First-principles data

According to PBEsol, BiCa2InS5 (space group Cmc2_1) (at 4 GPa) has a volume of 21 Å³/atom.
At the PBEsol level, LiZrIrSn (space group F-43m) shows a volume of 17 Å³/atom.
According to PBEsol, V3GaC2 (space group P63/mmc) has a volume of 11 Å³/atom.
According to r2SCAN, Ca2Hf2O8Zr (space group C2/m) has a volume of 14 Å³/atom.
At the r2SCAN+rVV10 level, InS2Sb (space group R3m) ((0001) biaxial strain, ε = +0.75%) shows a volume of 26 Å³/atom.
At the HSEsol level, ordered Zr0.5Ti0.5PtSi (space group R3m) shows a volume of 17 Å³/atom.
According to PET-OMat-S (machine-learned potential), CoFe3 (space group Cmmm) has a volume of 11 Å³/atom.
According to PET-OMAD-S (machine-learned potential), NiAs-type magnesium telluride (space group P6_3/mmc) ((0001) biaxial strain, ε = +3%) has a volume of 27 Å³/atom. Measurements on unstrained MgTe (P63mc) find a volume of 32.42 Å³/atom (diffraction).
According to EAM (force field), Co5Ni3Pt2 (space group P3m1) (at 10 GPa) has a volume of 11 Å³/atom.
According to MS1, Ir4MgZnAl2 (space group I4/mmm) has a volume of 14 Å³/atom.
According to r2SCAN, zinc metasilicate (space group Amm2) has a volume of 13 Å³/atom. Experiment gives ZnSiO3 (C2/c) a volume of 11.05 Å³/atom (diffraction).
At the PBEsol level, α-zinc pyrovanadate shows a volume of 13 Å³/atom. Experimentally, Zn2V2O7 (C2/m) has a volume of 12.71 Å³/atom (diffraction).
According to r2SCAN0, Ca3Cu2Hg2P4 (space group P-3m1) has a volume of 20 Å³/atom.
At the r2SCAN level, CrIr2 (space group Cm) shows a volume of 13 Å³/atom.
According to r2SCAN, β-gallium(III) selenide (space group Cc) (+1% [001] uniaxial strain) has a volume of 25 Å³/atom. When unstrained Ga2Se3 (Cc) is measured, the volume is 24.56 Å³/atom (diffraction).
According to PET-MAD-S 1.6 (machine-learned potential), Ir3Pd5 (space group P4/mmm) has a volume of 15 Å³/atom.